formula; space group; case; method; remark; result; experiment
YBiO3; C2/c; Bi-site Ge, 1 in 8; GGA-PBEsol; -; "total spin moment ms of the cell 1 Bohr magnetons; maximum spin magnetic moment on a single atom 0.155 Bohr magnetons"; -
Ba3Au8Sn3; P-1; As substituting for Sn (5-fold site), 1 in 6; DFT-LDA; -; average DOS within approximately ±0.4 eV of the Fermi level 0.403 states/eV per atom; -
Ba; -; (0001) film, about 14 Å thick, with Eu for the outermost Ba; HSE12; -; theoretical E_gap 0.00 eV; -
chalcopyrite ZnGeP2; -; -; DFT-LDA; -; heat of formation -0.23 eV per atom; formation enthalpy -96.7 kJ/mol
CaPtAl; -; (100) film, about 7 Å thick, with Si for the outermost Al; r2SCAN meta-GGA; -; theoretical E_gap 0.00 eV; -
GaAl4PAs4(100) surface; Imm2; 6.0 Å film; HSE06 hybrid DFT; -; theoretical minimum direct energy gap 1.222 eV; -
RuRhNi2Al4; P4/mmm; Cu substituting for Ru, 1 in 4; GGA-PBEsol; -; average DOS within approximately ±0.4 eV of the Fermi level 0.436 states/eV per atom; -
AgNi2GaF8; Cmmm; (100) surface, 10.0 Å film; HISS; -; theoretical E_gap 3.77 eV; -
Sr2Nb2O7; C2/m; -; GGA-PBEsol; without LO-TO splitting; maximum zone-center phonon frequency (no LO-TO splitting) 852 cm^-1; Sr2Nb2O7 (Cmc21): highest zone-centre phonon 864.9 cm⁻¹ (300 K, Raman scattering)
ZrTi2Te6; P-31m; -; r2SCAN+rVV10; -; average DOS within approximately ±0.4 eV of the Fermi level 0.417 states/eV per atom; -
CaTlBr3; P21/m; sheet, 2 layers; r2SCAN+rVV10; -; theoretical E_gap 4.22 eV; -
Sc3RuCoAl4; P-6; -; PBEsol+DMFT; -; "largest persistent d-electron local moment in the paramagnet 0.133 Bohr magnetons; max. d-shell μ_inst 1.422 Bohr magnetons; mass enhancement m*/m 1.107"; -
YSc2Hf3C3N3; Cm; -; r2SCAN meta-GGA; -; "crystallographic density Dx 8.709 g/cm^3; average nearest-neighbor distance 2.269 Å; lattice parameter a 5.691 Å; lattice parameter b 9.841 Å; lattice constant c 5.721 Å; ∠(a, c) of the conventional cell 109.4 °"; -
Zn2CdTe3; Cmc21; neutral Cd-on-Zn antisite, 36-atom cell, from the pure elements; r2SCAN+D3(BJ); doubtful: it includes the strain energy of another functional's geometry; E_form 0.03 eV; -
VNi2Al3; P4/mmm; -; MACE-MPA-0 (machine-learned potential); -; lowest zone-center optical phonon frequency (negative if imaginary) 119.6 cm^-1; -
Y5Ag; P4/mmm; -; WC; -; average DOS within approximately ±0.4 eV of the Fermi level 1.525 states/eV per atom; -